First-principles data

[HSEsol] hexagonal ZnTe (zinc telluride) [P6_422]: cell volume per atom = 25 Å^3/atom [experiment: ZnTe (F-43m): volume 28.22 Å³/atom (diffraction)]
[r2SCAN+rVV10] monoclinic Ba3Sr2Cl9 [P2_1/m], NM calculation: ρ = 3.72 g/cc, cohesive energy (E_coh) = 4.44 eV per atom, DOS at the Fermi level = 0.13 per eV per atom
[DFT (PBE)] antiperovskite Nd3PbN [Pm-3m]: enthalpy of formation = -0.9 eV per atom
[DFT (r2SCAN)] orthorhombic Ni2TiO4 (nickel orthotitanate) [Cmmm]: cell volume per atom = 10 Å^3/atom
[AFQMC on cohesion (against r2SCAN)] beta-boric oxide [Cmc2_1]: ΔE_coh (AFQMC − DFT) = -0.06 eV per atom
[hybrid DFT (HSE06)] tetragonal Li3MnFe2F12 [I4_1md]: ρ = 3.48 g/cc
[hybrid DFT (HSE06)] monoclinic KLaPdO3 [C2/m]: theoretical Eg (direct) = 2.57 eV
[r2SCAN+U] VO [C2/m]: cell volume per atom = 11 Å^3/atom [experiment: VO (Fm-3m): volume 8.74 Å³/atom (diffraction)]
[DFT (r2SCAN)] LiMn7IrGe3 [Imm2]: theoretical energy band gap = 0.0 eV
[r2SCAN, on the structure from r2SCAN+rVV10, of the electrons alone] rhombohedral MgCN2 (magnesium carbodiimide) [R-3m]: index of refraction computed with r²SCAN = 1.794, r2SCAN birefringence = 0.508
[r2SCAN+rVV10] monoclinic RbFeS2 [C2]: cell volume per atom = 25 Å^3/atom
[r2SCAN+rVV10] triclinic (ClO2F)2(Cl2)(ClF3)2 [P-1]: ρ = 2.36 g/cc, decomposition energy (negative if stable) = 16 meV/atom, cohesive energy (E_coh) = 1.94 eV per atom